## CaHf3N4 (C2/m)
DFT (r2SCAN) results
bulk modulus: 231 GPa

## Pd7Te (Fm-3m), (331) face
DFT (r2SCAN) results
surface energy: 1.35 J/m²

## As3Cd4K (R-3m)
r2SCAN+rVV10 results
density: 5.73 g/cm³
energy above competing phases: -27 meV/atom
cohesive energy: 2.26 eV/atom
states at Fermi level: 0.01 per eV per atom

## Ca2Mn3O8 (C2/m), temperature: 300
Boltzmann equation in r2SCAN+U results
mean width of the phonons, as a share of their frequency, in r2SCAN+U at 300 K: 0.8 %
share of the lattice thermal conductivity that is tunnelling between modes at 300 K by the Boltzmann equation in r2SCAN+U: 1.76 %

## NiAuSb4 (P21/c)
r2SCAN, from the Fermi surface results
mean plasma frequency: 4.13 eV

## pyrochlore iridate Ir2O7Y2
Meep, on r2SCAN results
contrast of the mask's dense lines: 99.9 %
mask's difference in best focus between two pitches: 14.1 nm

## CoMn2 (Cmcm)
DFT (r2SCAN) results
computed band gap: 0.00 eV

## LiVF3 (R3c)
Boltzmann equation in r2SCAN results
remark: without scattering by spins
ratio of the best direction's lattice thermal conductivity to the worst's at 300 K by the Boltzmann equation in r2SCAN: 1.09
lattice thermal conductivity in its worst direction at 300 K by the Boltzmann equation in r2SCAN: 3.34 W/(m K)
mean lattice thermal conductivity in r2SCAN at 300 K: 3.44 W/(m K)

## AlPd6Y12 (Im-3), (321) face
DFT (r2SCAN) results
surface energy: 1.14 J/m²

## GaLa2Te (Cmcm)
r2SCAN+rVV10 results
remark: without scattering by electrons or spins; metallic, and in good metals electrons carry most of the heat; the lattice part leaves out scattering by electrons, so may be too high
lattice thermal conductivity along a at 300 K by the Boltzmann equation in r2SCAN: 6.52 W/(m K)
lattice thermal conductivity along b at 300 K by the Boltzmann equation in r2SCAN: 2.26 W/(m K)
lattice thermal conductivity along c at 300 K by the Boltzmann equation in r2SCAN: 6.20 W/(m K)
mean lattice thermal conductivity with one isotope of each element at 300 K by the Boltzmann equation in r2SCAN: 5.04 W/(m K)
lattice thermal conductivity in its best direction at 300 K by the Boltzmann equation in r2SCAN: 6.52 W/(m K)

## CaO6V2 (C2/m)
r2SCAN+U results
bulk modulus: 34 GPa
expt.: bulk modulus 49.1 GPa (powder, high-pressure synchrotron X-ray diffraction)

## GeN2Zr3 (P63/mmc)
DFT (r2SCAN) results
resistivity at 300 K of a square wire 8 nm wide in r2SCAN, with any correction for spin-orbit coupling: 52.2 μΩ cm
Drude lifetime of the electrons at 300 K in r2SCAN, with any correction for spin-orbit coupling: 7.6 fs
phonon-limited resistivity at 77 K by Ziman's formula: 4.82 μΩ cm
plasma energy in r2SCAN, with any correction for spin-orbit coupling: 4.16 eV
rise of the phonon-limited resistivity with temperature at 300 K in r2SCAN, with any correction for spin-orbit coupling: 0.399 % per K
ratio of the highest to the lowest resistivity by direction in r2SCAN, with any correction for spin-orbit coupling: 1.07

## Al4C5Hf2 (R-3m)
Eliashberg theory (on r2SCAN's linear response, with PBEsol's spin-orbit correction) results
Sommerfeld coefficient γ in r2SCAN, with any correction for spin-orbit coupling: 5.96 mJ/(mol K²)
superconducting temperature by anisotropic Eliashberg theory in r2SCAN, with any correction for spin-orbit coupling: 0.0 K
electron-phonon coupling λ: 0.28
superconducting temperature by isotropic Eliashberg theory: 0.0 K
product of λ and the phonons' mean square energy in r2SCAN, with any correction for spin-orbit coupling: 774 meV²
logarithmic mean energy of the phonons that couple in r2SCAN, with any correction for spin-orbit coupling: 35.0 meV

## BHo2Rh6 (Fm-3m)
linear response in r2SCAN results
electron-phonon coupling λ in r2SCAN, with any correction for spin-orbit coupling: 0.27

## Heusler Co2GeTi
r2SCAN+DMFT at 600 K with a fixed double counting results
resistivity's change with a tenth of the assumed scattering rate: 40 %
paramagnet's electronic thermal conductivity at 600 K by DMFT: 9.0 W/(m K)

## Fe2LaP2 (I4/mmm)
DFT (r2SCAN) results
density: 6.15 g/cm³
energy above competing phases: 7 meV/atom
cohesive energy: 4.93 eV/atom
states at Fermi level: 0.42 per eV per atom

## ZnCrF5 (C2/c)
r2SCAN+U results
computed least direct gap: 3.65 eV

## Cu11Nb6O26 (P-1)
r2SCAN+U results
largest atomic moment: 0.72 μB
magnetisation: 0.00 T
lead of parallel spins over the best other order: -9 meV per magnetic atom

## BaBiPd (Pnma)
DFT (r2SCAN) results
computed band gap: 0.00 eV

## BiO2 (C2/c)
r2SCAN+rVV10 results
formation energy: -1.18 eV per atom

## La2Te (I4/mmm)
DFT (r2SCAN) results
volume: 32.3 Å³ per atom

## Cs2Sb3Te6 (C2/m)
r2SCAN+rVV10, harmonic results
lowest optical phonon at Γ (negative if imaginary) by r2SCAN: 36 cm⁻¹
highest phonon at Γ without the LO shift by r2SCAN: 179 cm⁻¹
lowest phonon among the waves that double the cell (negative if imaginary) by r2SCAN: 15 cm⁻¹
most imaginary phonon (negative, or 0 if there is none) by r2SCAN: 0 cm⁻¹
top of the phonon spectrum by r2SCAN: 186 cm⁻¹
mean phonon frequency by r2SCAN: 81 cm⁻¹

## Cu2O2Sr (I41/amd)
AMSET (on r2SCAN+U's bands) results
mobility of electrons in the photodiode: 9.4 cm²/(V s)
mobility of holes in the photodiode: 3.8 cm²/(V s)

## Γ phase (Fe4Zn9), (100) face
DFT (r2SCAN) results
surface energy: 1.53 J/m²